Computed values

Li2SnGeSe4 [Cm, no. 8] | PBEsol | cell volume per atom: 23.3 Å^3/atom
Cu2ZnGeTe4 [I-4, no. 82] | PBEsol+U | cell volume per atom: 26.5 Å^3/atom
Cu5Fe [Cmmm, no. 65] | r2SCAN | cell volume per atom: 11.7 Å^3/atom
Fe2CoPt2Ni3 [Pmmm], -0.75% uniaxial strain along [100] | PBEsol | cell volume per atom: 11.9 Å^3/atom
MgCu2SiSSe3 [Cm, no. 8], -1.6% biaxial strain in the (001) plane | PBEsol | cell volume per atom: 20.5 Å^3/atom
CaVIrGe2 [I-4m2] | r2SCAN (remark: doubtful) | cell volume per atom: 18.1 Å^3/atom
Sc5AgSeS7 [R3m, no. 160] | PET-OMat-S (machine-learned potential) | cell volume per atom: 22.7 Å^3/atom
TiFe2Ga [Fm-3m] | MACE-MPA-0 (machine-learned potential) | cell volume per atom: 12.5 Å^3/atom [measured: volume = 12.54 Å³/atom (diffraction)]
Co2SiGe [Cm, no. 8], +1.6% uniaxial strain along [001] | r2SCAN | cell volume per atom: 12.3 Å^3/atom
Pt5Cu3 [P4/mmm] | PBEsol | cell volume per atom: 13.7 Å^3/atom
Ti6RhPd [Pm-3] | OFR2 | cell volume per atom: 15.6 Å^3/atom
SrCaMg4O6 [C2/m, no. 12] | PBEsol | cell volume per atom: 11.8 Å^3/atom
Ta6WMo [Pmmm, no. 47] | MACE-MPA-0 (machine-learned potential) | cell volume per atom: 17.7 Å^3/atom
tetrabromomethane (CBr4) [I-42m, no. 121], at 2 GPa | SCAN+rVV10 | cell volume per atom: 25.4 Å^3/atom [measured: CBr4 (C2/c) at ambient pressure: volume = 31.88 Å³/atom (diffraction)]
PtAg7 [Fm-3m, no. 225] | PBEsol | cell volume per atom: 16.3 Å^3/atom
Al4SnGeTe2 [I-4, no. 82], +1.2% uniaxial strain along [110] | r2SCAN | cell volume per atom: 28.7 Å^3/atom
K4SnPb3Br12 [I4/m] | PBEsol | cell volume per atom: 36.9 Å^3/atom
AlN [F-43m] | SevenNet-0 (machine-learned potential) | cell volume per atom: 10.6 Å^3/atom [measured: AlN (P63mc): volume = 10.43 Å³/atom (diffraction)]
Au2InSn2 [P6_3/mmc, no. 194] | PET-OMAD-S (machine-learned potential) | cell volume per atom: 23.3 Å^3/atom
Zr2MoGe2 [P4/mbm, no. 127] | PBEsol | cell volume per atom: 17.5 Å^3/atom
Fe5In2Si [Fmmm] | PET-OMat-S (machine-learned potential) (remark: not the ground state) | cell volume per atom: 13.8 Å^3/atom
C8H26Al2N4 [P-1, no. 2], +2% biaxial strain in the (001) plane | PET-OMat-S+D3(BJ) (machine-learned potential) | cell volume per atom: 8.5 Å^3/atom
ZnSb2O6 [C2/m], at 20 GPa | HSE06 | cell volume per atom: 10.7 Å^3/atom [measured: ZnSb2O6 (P42/mnm) at ambient pressure: volume = 11.19 Å³/atom (diffraction)]
Ca5Ga4Ge [P4/mmm, no. 123] | PBEsol | cell volume per atom: 23.5 Å^3/atom